Computed values

vdW-DF3-opt2 gives CsSmGeSe$_{4}$ [P2$_{1}$2$_{1}$2$_{1}$] a formation energy of -1.17 eV/atom.
DFT-PBE predicts that triphylite (LiFePO$_{4}$) has a formation energy of -1.93 eV/atom. As measured, LiFePO4 (Pnma) has a formation enthalpy of -1616 kJ/mol (high-temperature drop calorimetry).
r²SCAN+D3 predicts that α-Cs$_{3}$Sb$_{2}$Cl$_{9}$ [P321] has a formation energy of -1.70 eV/atom.
DFT (LDA) gives cubic FeGe a formation energy of -0.17 eV/atom.
r²SCAN0 predicts that NdB$_{6}$ [Pm-3m] has a formation energy of -0.57 eV/atom. In the lab, it shows a formation enthalpy of -327 kJ/mol (at 298 K).
vdW-DF3-opt2 gives C15 ZrMo2 [Fd-3m] a formation energy of -0.13 eV/atom. Experiment gives it a formation enthalpy of -17.4 kJ/mol (powder, high-temperature direct synthesis calorimetry).
vdW-DF-cx predicts that PtHg$_{2}$ [P4/mmm] has a formation energy of -0.05 eV/atom. Experiment gives it a formation enthalpy of -44.4 kJ/mol (quoted).
DFT (r2SCAN) gives LiCu$_{3}$TiS$_{4}$ [P-43m] a formation energy of -0.98 eV/atom.
rev-vdW-DF2 gives AuCl3 [P21/c] a formation energy of -0.40 eV/atom. Experimentally, it has a formation enthalpy of -118 kJ/mol (monoclinic, 298.15 K).
r²SCANh predicts that foordite SnNb$_{2}$O$_{6}$ has a formation energy of -2.59 eV/atom.
HSEsol gives AuBe5-type ZrNi$_{5}$ a formation energy of -0.33 eV/atom. When it is measured, the formation enthalpy is -209.9 kJ/mol (powder, calorimetry).
vdW-DF-cx predicts that KBO$_{2}$ [R-3c] has a formation energy of -2.37 eV/atom. Measurements on KBO2 (R-3c) find a formation enthalpy of -994.96 kJ/mol (298 K).
LAK predicts that NiTa2O6 [P42/mnm] has a formation energy of -2.84 eV/atom.
B3LYP gives CsCl-type ScIr a formation energy of -1.35 eV/atom. Experiment gives it a formation enthalpy of -180 kJ/mol, or -0.93 eV per atom (give or take 0.031, by direct synthesis calorimetry).
LAK gives Ni$_{3}$TeO$_{6}$ [R3] a formation energy of -1.37 eV/atom. When it is measured, the formation enthalpy is -1265 kJ/mol (powder, 298 K, transpiration vapour pressure).
r²SCAN+rVV10 predicts that enargite-type Cu$_{3}$PS$_{4}$ has a formation energy of -0.38 eV/atom.